Experiment gives Bi3Se4 (R-3m) a volume of 29.67 Å³/atom (diffraction). Within r2SCAN+rVV10, rhombohedral Bi$_{3}$Se$_{4}$ in R-3m is found to have an atomic volume of 29.1 Å³/atom. In experiments on Mn3Si (Fm-3m) at ambient pressure, the volume is 11.67 Å³/atom (diffraction). Within GGA-PBEsol, cubic Mn$_{3}$Si in Pm-3n (pressure: 8 GPa) is found to have an atomic volume of 10.3 Å³/atom. In experiments on unstrained C7H4Br2O (P21/m), the volume is 12.96 Å³/atom (123 K, diffraction). Within HSE06+D3, monoclinic C$_{7}$H$_{4}$Br$_{2}$O in P2$_{1}$/m ((010)-plane biaxial strain: -1.5%) is found to have an atomic volume of 13.0 Å³/atom. rhombohedral PtIn$_{2}$GeO$_{6}$ in R3 was studied in DFT-LDA, where its atomic volume equals 11.5 Å³/atom. Within HSE06+D3(BJ), HfNbS4 in P2/m is found to have an atomic volume of 19.3 Å³/atom. orthorhombic CdZrO$_{3}$ in Pnma (pressure: 10 GPa) was studied in r2SCAN meta-GGA, where its atomic volume equals 12.1 Å³/atom. hexagonal Nb$_{12}$AlSi$_{5}$C$_{6}$ in P-62m was studied in PET-OMAD-S (machine-learned potential), where its atomic volume equals 13.8 Å³/atom. orthorhombic Sc$_{8}$Ru$_{6}$CoRh in Cmmm (uniaxial strain ∥ [010]: +4.5%) was studied in r2SCAN meta-GGA, where its atomic volume equals 16.6 Å³/atom.